Computed values

crystal	symmetry	case	method	remark	V/N [Å³ per atom]	lab value
Sn4PbSeTe4	I4/mmm, no. 139	+1% (001) biaxial strain	MACE-MPA-0 (machine-learned potential)	-	32.8	-
Hf2PbSrO6	I4mm, no. 107	-	PBE	-	14.4	-
Fe2MoB4	Immm, no. 71	+2.25% (100) biaxial strain	PBE	-	8.5	unstrained Fe2MoB4 (Immm): volume = 8.47 Å³/atom (diffraction)
WVO5	Amm2, no. 38	-	PBEsol	-	12.4	-
ilmenite-type SnMnO3	-	+3% (0001) biaxial strain	rigid-ion Morse (force field)	-	12.6	unstrained SnMnO3 (R-3): volume = 12.02 Å³/atom (diffraction)
rock-salt CaSe	-	-	r2SCAN	-	26.1	-
L12 PtFe3	Pm-3m, no. 221	+2% uniaxial deformation along [001]	MEAM (force field)	-	12.6	unstrained PtFe3 (Pm-3m): volume = 12.97 Å³/atom (diffraction)
GaIn2Te2Se	Immm, no. 71	under 3 GPa pressure	LDA	-	24.6	-
VNbHf2Si4	Pmmm, no. 47	-	PET-OMAD-S (machine-learned potential)	-	15.6	-
mixed-valence perovskite AuCsI3	-	-	MACE-MPA-0 (machine-learned potential)	-	45.7	volume = 41.49 Å³/atom (297 K, diffraction)
KCdCO3F	P-6m2	-	revPBE+D3(BJ)	-	14.5	volume = 14.44 Å³/atom (293 K, diffraction)
WHfLi2O6	C2, no. 5	-1.6% uniaxial deformation along [001]	CHGNet 0.3.0 (machine-learned potential)	-	12.5	-
MoP	P-6m2, no. 187	-2.4% (0001) biaxial strain	PBE	-	14.1	unstrained MoP (P-6m2): volume = 14.35 Å³/atom (diffraction)
ZnSiSb2	P3m1	-	PBEsol	-	27.3	-
β-FeTe	-	-	r2SCAN+rVV10	doubtful: the cells may be in different spin or electronic states, so their differences needn't come from the stated change	22.3	FeTe (P63/mmc): volume = 17.67 Å³/atom (diffraction)
MoW2Si6	C222, no. 21	under 8 GPa pressure	MACE-MPA-0 (machine-learned potential)	-	13.1	-
Al6NiCo2	P-3m1, no. 164	-	PBEsol	-	14.8	-
rhombohedral Sb	-	-3% (10-10) biaxial strain	vdW-DF-C09	doubtful: this method may have relaxed the cell to another structure than the given one	30.5	unstrained Sb (R-3m): volume = 30.14 Å³/atom (diffraction)
TiLa2MgO6	P4/mmm, no. 123	-	r2SCAN	-	12.0	TiLa2MgO6 (P21/c): volume = 12.10 Å³/atom (diffraction)
SnSSe	C2/m	-0.75% uniaxial strain along [010]	PBE+D3(BJ)	-	24.0	-
AlB5P6	P-6m2, no. 187	-	revPBE+D3(BJ)	-	15.6	-
LaSr	Cmmm, no. 65	-	LDA	-	39.1	-
Ta2Cr3NbC6	Pmmm	-0.75% uniaxial strain along [010]	PET-OMat-S (machine-learned potential)	-	10.2	-
Rb2AgInF6	Fm-3m	-	r2SCAN	-	17.7	-